DFT results

At the DFT-PBEsol level, InNb2Ti2 (C2/m, #12) (remark: without LO-TO splitting) shows a highest zone-center phonon frequency of 222 cm-1. According to DFT-PBEsol, ordered ZnSn0.5Ge0.5As2 (I-4, #82) (remark: without LO-TO splitting) has a highest zone-center phonon frequency of 255 cm-1. According to DFT-PBEsol, ZrRuNiIn (F-43m) (remark: without LO-TO splitting) has a highest zone-center phonon frequency of 196 cm-1. According to DFT-PBEsol, Ru2SrO6 (P63/mcm, #193) (remark: without LO-TO splitting) has a highest zone-center phonon frequency of 647 cm-1. When Ru2SrO6 (layered hexagonal, Ru honeycomb, P-31m) is measured, the highest zone-centre phonon is 632.5 cm⁻¹ (powder, 300 K, polarized Raman). At the DFT-PBEsol level, AuPdLaCa (F-43m, #216) (remark: without LO-TO splitting) shows a highest zone-center phonon frequency of 178 cm-1. At the PET-OMat-S (machine-learned potential) level, BiInAu2Ba (I-4m2, #119) (remark: without LO-TO splitting) shows a highest zone-center phonon frequency of 112 cm-1. According to DFT-PBEsol, Zr6Hf3N (Cmc21, #36) (remark: without LO-TO splitting) has a highest zone-center phonon frequency of 527 cm-1. According to PET-OMat-S (machine-learned potential), Nb3Ta10 (P-1, #2) (remark: without LO-TO splitting) has a highest zone-center phonon frequency of 177 cm-1. According to SevenNet-0 (machine-learned potential), CuAu2Sc3 (P4/mmm, #123) (remark: without LO-TO splitting) has a highest zone-center phonon frequency of 166 cm-1. At the DFT-PBEsol level, In2Zr4N (I41/amd, #141) (remark: without LO-TO splitting) shows a highest zone-center phonon frequency of 576 cm-1. According to PET-OMat-S (machine-learned potential), GaZn8Ni6 (R-3, #148) (remark: without LO-TO splitting) has a highest zone-center phonon frequency of 269 cm-1. According to MACE-MPA-0+D3(BJ) (machine-learned potential), SrO3 (Aea2) (remark: without LO-TO splitting) has a highest zone-center phonon frequency of 866 cm-1. According to SevenNet-0 (machine-learned potential), ordered In0.4Ga0.2Al0.4As (C2, #5) (remark: without LO-TO splitting) has a highest zone-center phonon frequency of 299 cm-1. According to DFT-PBEsol, CoFe4Mn (P3m1, #156) (remark: without LO-TO splitting) has a highest zone-center phonon frequency of 330 cm-1. According to DFT-PBEsol, GaRhFeZr (F-43m, #216) (remark: without LO-TO splitting) has a highest zone-center phonon frequency of 229 cm-1. At the MACE-MPA-0+D3(BJ) (machine-learned potential) level, TaGaSrO5 (C2/c, #15) (remark: without LO-TO splitting) shows a highest zone-center phonon frequency of 884 cm-1. According to DFT-PBEsol, PdRuTi4 (P4/mmm, #123) (remark: without LO-TO splitting) has a highest zone-center phonon frequency of 331 cm-1. According to DFT-PBEsol, SnFeMnTa (F-43m, #216) (remark: without LO-TO splitting) has a highest zone-center phonon frequency of 287 cm-1. According to PET-OMat-S (machine-learned potential), AlAu4Ti3 (I4/mmm, #139) (remark: without LO-TO splitting) has a highest zone-center phonon frequency of 251 cm-1. According to Stillinger-Weber (force field), ordered Cd0.75Zn0.25S0.75Se0.25 (Cm, #8) (remark: without LO-TO splitting) has a highest zone-center phonon frequency of 419 cm-1. At the SevenNet-0 (machine-learned potential) level, InCoRhSc (F-43m, #216) (remark: without LO-TO splitting) shows a highest zone-center phonon frequency of 168 cm-1. At the SevenNet-0 (machine-learned potential) level, RhZr4Ge (I422, #97) (remark: without LO-TO splitting) shows a highest zone-center phonon frequency of 234 cm-1. At the rVV10 level, ordered SnPtS0.5Se3.5 (Cm, #8) (remark: without LO-TO splitting) shows a highest zone-center phonon frequency of 256 cm-1. According to DFT-PBEsol, PdCsTe (C2/m, #12) (remark: without LO-TO splitting) has a highest zone-center phonon frequency of 237 cm-1. According to PET-OMat-S (machine-learned potential), GaNiTa (I4mm, #107) (remark: without LO-TO splitting) has a highest zone-center phonon frequency of 225 cm-1. According to PET-OMat-S (machine-learned potential), SrNi4P2 (P42/mnm) (remark: without LO-TO splitting) has a highest zone-center phonon frequency of 346 cm-1. According to EAM (force field), Zr5AlPb2 (I4/mcm) (remark: doubtful: it relaxed to a cell whose proportions differ from the given one's by over 8%; without LO-TO splitting) has a highest zone-center phonon frequency of 304 cm-1. According to SevenNet-l3i5 (machine-learned potential), ordered GaP0.2As0.8 (I-4m2, #119) (remark: without LO-TO splitting) has a highest zone-center phonon frequency of 331 cm-1. At the PET-MAD-S 1.6 (machine-learned potential) level, ZnCa4Sr3 (P4/mmm, #123) (remark: without LO-TO splitting) shows a highest zone-center phonon frequency of 164 cm-1. At the PET-OMat-S (machine-learned potential) level, ZrTi4Ir (C2/m) (remark: without LO-TO splitting) shows a highest zone-center phonon frequency of 240 cm-1. At the rVV10 level, MnAsS4 (C2/m) (remark: without LO-TO splitting) shows a highest zone-center phonon frequency of 343 cm-1. According to PET-MAD-S 1.6 (machine-learned potential), Li3AcBi2 (P-3m1) (remark: without LO-TO splitting) has a highest zone-center phonon frequency of 322 cm-1.